Task: estimate the HSE06 result for Mg3BN3 (P4/mmm).
Answer: theoretical direct band gap 1.555 eV

Q: What does HISS give for trigonal B₆P₂AsSb₃ (P3m1, trigonal) ((10-10)-plane biaxial strain: -1.6%)?
A: The theoretical direct band gap is 1.418 eV, the total energy per atom referenced to zero strain is 8.892 meV atom⁻¹ and the average of the two in-plane principal stresses (tension taken as positive) is -6.250 GPa.

Q: What does r2SCAN give for tetragonal zinc aluminum selenide ZnAl₂Se₄ (I-42m, tetragonal)?
A: The theoretical direct band gap is 2.694 eV.
As measured, ZnAl2Se4 (I-4) has a band gap of 3.52 eV (13 K, optical energy gap).

Q: What does DD-PBE0 give for orthorhombic strontium gallium telluride SrGa₂Te₄ (Cccm, orthorhombic)?
A: The theoretical direct band gap is 1.283 eV.
Measurements on SrGa2Te4 (I4/mcm) find a band gap of 0.93 eV (powder, 295 K, diffuse reflectance).